* Ag2BeGeS4 (space group I-4): HSE06 hybrid DFT calculated bandgap energy 2.7 eV
* K2SiAs2 (space group #72): r2SCAN meta-GGA calculated bandgap energy 1.3 eV
* Sr3Zr2O7 (space group #36): r2SCAN meta-GGA heat of formation -3.5 eV atom⁻¹
* LaZn2 (space group #74): isotropic Eliashberg theory in PBEsol superconducting Tc within the isotropic approximation to Eliashberg theory 3.9 K
* CaAg6Ge2 (space group P4/mmm), (102) surface: r2SCAN+rVV10 surface energy 1.1 J/m^2
* Lu3NiRhIn4 (space group #174): r2SCAN+rVV10, with independent particles film extinction coefficient at 193 nm 2.01, film n at 193 nm 1.23
* Fe2Zn (space group #164): r2SCAN meta-GGA max. atomic moment 2.57 Bohr magnetons, saturation magnetic polarisation Js 1.53 T, magnitude of the spin polarisation of the Fermi-level density of states 30 %, FM stabilisation energy against the most favourable competing order 66 meV per magnetic atom
* Ba2InTaO6 (barium indium tantalate) (space group #225): r2SCAN0 magnetic moment per atom 0.0 μB per atom
* Zr2InC MAX phase (space group P63/mmc): r2SCAN meta-GGA heat of formation -0.8 eV atom⁻¹
* AlVO3 (space group #148), temperature: 300: HSE06 hybrid DFT (remark: without scattering by spins) lattice thermal conductivity along the most conductive direction at room temperature from the Boltzmann transport equation with HSE06 22.76 W/m-K, isotopically pure mean κL at room temperature (HSE06, BTE) 21.62 W/m-K, HSE06 lattice thermal conductivity in the a direction at room temperature from the phonon BTE 21.02 W/m-K, lattice thermal conductivity κb at room temperature from HSE06 BTE calculations 21.02 W/m-K, BTE-predicted c-direction phonon thermal conductivity κph at room temperature in HSE06 22.76 W/m-K
* RbPb2Sn2 (space group #139): r2SCAN+rVV10 ρ 7.06 g/cm3, E_coh per atom 2.94 eV atom⁻¹, total DOS at the Fermi energy 0.49 per eV per atom
* Sc5Zr3N8 (space group R-3m): DFT (PBEsol) ρ(300 K) for 8 nm × 8 nm wire 27.2 μΩ-cm
* Y3Pd2 (space group R-3): r2SCAN meta-GGA phonon-limited resistivity at room temperature along the most conductive direction (r2SCAN) 191.63 μΩ-cm
* β-NaFeO2-type lithium gallium sulfide: HSE06 hybrid DFT calculated bandgap energy 4.2 eV; vs experiment: band gap = 4.15 eV (orthorhombic Pna21, single crystal, optical absorption)
* ScZr4N (space group #15): r2SCAN meta-GGA charge-current spin polarization Pj (majority spin positive) 0.00 %, minimum plasma frequency over all directions 1.67 eV, highest Drude plasma frequency along any direction 2.33 eV, resistivity–MFP product 23.7 10⁻¹⁶ Ω m², (ρλ)_min (best transport axis) 18.5 10⁻¹⁶ Ω m², ρ0λ along the worst transport axis 32.9 10⁻¹⁶ Ω m²
* cristobalite-type boron arsenate, temperature: 300: HSE06 hybrid DFT BTE-predicted c-direction phonon thermal conductivity κph at room temperature in HSE06 34.11 W/m-K